Computed values

crystal	symmetry	case	method	remark	result	experimental value
Mo2B3	Imm2	-	SevenNet-l3i5 (machine-learned potential)	-	enthalpy of formation -0.43 eV per atom	-
monoclinic Co3Ag2Sn	C2/m	-	PET-OMat-S (machine-learned potential)	-	bulk modulus K 104 GPa	-
monoclinic Cu2CdSnS2Se2	C2	+0.75% isotropic strain within the (001) plane	M06-2X	-	calculated band gap Eg 3.65 eV	-
rhombohedral zinc metasilicate (ZnSiO3)	R3c	-	r2SCAN+D3(BJ)	-	atomic volume 8.3 Å^3/atom	ZnSiO3 (C2/c): volume = 11.05 Å³/atom (diffraction)
tetragonal In2GaAl2P5	I-4m2	-	r²SCAN	doubtful	average electron effective mass 0.33 m₀	-
GaAl2BP4	P3m1	-	GGA-PBEsol	without LO-TO splitting	top zone-centre optical mode 692 1/cm	-
orthorhombic Pd2Co5NiGe4	Fmm2	-	r²SCAN	doubtful	atomic volume 13.1 Å^3/atom	-
rhombohedral SrIrCuZn	R3m	uniaxial ε_[1-100] = -1.5%, ε⊥ = 0	r²SCAN	-	nearest-neighbor distance averaged over all atoms 2.587 angstrom; shortest bond length from Sr to its first coordination sphere 2.909 angstrom; longest Sr bond length in the first coordination shell 3.735 angstrom	-
Cs2Rb2BeP2	R-3m	-	PET-OMAD-S (machine-learned potential)	-	elastic stiffness constant C44 2.27 GPa; Poisson's ratio from the Hill-averaged bulk and shear moduli 0.372; polycrystalline longitudinal sound velocity 2.551 km/s; polycrystalline transverse sound velocity 1.153 km/s; θD from elastic constants 116.2 K	-
KRbLaYTe2S2	P2/m	-	GGA-PBEsol	-	bulk modulus K 32 GPa	-
3R-niobium(IV) sulfide	R3m	shear strain of +3% between the [11-20] and [0001] directions	rVV10	-	lowest optical phonon frequency at Γ (imaginary shown as negative) 201.3 1/cm	-
trigonal CuYSe2	P3m1	-	LDA	-	calculated Eg^dir 0.317 eV	-
cubic Ca2CdTeO6	Fm-3m	-	GGA-PBEsol	-	average electron effective mass 0.25 m₀	-
tetragonal Ti3Co2Cu	P4/mmm	-3% isotropic strain within the (001) plane	r²SCAN	-	electronic density of states near the Fermi level (within about 0.2 eV) 0.779 states/eV per atom; spin polarization P close to the Fermi level 23.71 %; max. atomic spin moment ms 1.344 μB; strain energy Es 16.54 meV/atom; ⟨σ∥⟩ (tension positive) -6.030 GPa	-
tetragonal V3ZnCu	I4mm	-	HSE	doubtful: it includes the strain energy of another functional's geometry	enthalpy of formation 0.01 eV per atom	-
tetragonal Ba3BeN2Se	P4/mmm	-	HSE	-	lowest optical phonon frequency at Γ (imaginary shown as negative) -124.0 1/cm	-
Y4S3O4	Amm2	-	r2SCAN+D3(BJ)	-	average electron effective mass 0.37 m₀	-
sinoite (disilicon dinitride oxide)	-	biaxially strained by +4.5% in the (001) plane, cell otherwise fixed	mBEEF	-	strain energy Es 62.95 meV/atom; ⟨σ∥⟩ (tension positive) 18.73 GPa	-
CsSrCO3F	P-6m2	-	r²SCAN	-	lowest optical phonon frequency at Γ (imaginary shown as negative) 91.48 1/cm	-
NiAl7	Fm-3m	-	PET-OMat-S (machine-learned potential)	without LO-TO splitting	top zone-centre optical mode 383 1/cm	-
rhombohedral Mo2TaVC4	R-3m	-	r²SCAN	-	enthalpy of formation -0.27 eV per atom	-
HfGa2	Cmcm	-	LDA	-	calculated band gap Eg 0.00 eV	-
cubic VIr	Pm-3m	-	GGA-PBEsol	-	enthalpy of formation -0.21 eV per atom	-
triclinic Cu2GaAlSe3S	P1	-	GGA-PBEsol	-	polycrystalline longitudinal sound velocity 4.873 km/s; polycrystalline transverse sound velocity 2.525 km/s; θD from elastic constants 307.4 K	-
orthorhombic RbLiBr2	Immm	-	GGA-PBEsol	-	atomic volume 30.6 Å^3/atom	RbLiBr2 (Cmcm): volume = 31.56 Å³/atom (diffraction)
orthorhombic CsAuTe	Cmcm	-	PBEsol+D3(BJ)	-	atomic volume 37.0 Å^3/atom	CsAuTe (Pmma): volume = 39.55 Å³/atom (diffraction)
monoclinic Li2InRhO4	P2/m	-	PBEsol+DMFT	-	calculated band gap Eg 2.33 eV	-
monoclinic HfTh2O3I6	Cm	-	BEEF-vdW	-	bulk modulus K 31 GPa	-
B-Ta2O5	C2/c	at 9 GPa	GGA-PBEsol	-	εs 30.8	Ta2O5 (phase not stated) at ambient pressure: static permittivity = 25 (298 K, approximate)
orthorhombic GaAlN2	Pmmn	at 2 GPa	HSEsol	-	calculated Eg^dir 3.810 eV	-
tetragonal rubidium bisulfide (RbHS)	I4mm	lattice fixed to that of CsHS	HSE	-	calculated Eg^dir 3.695 eV	-
orthorhombic BiInS3	Cmc21	-	LDA	-	average electron effective mass 0.55 m₀	-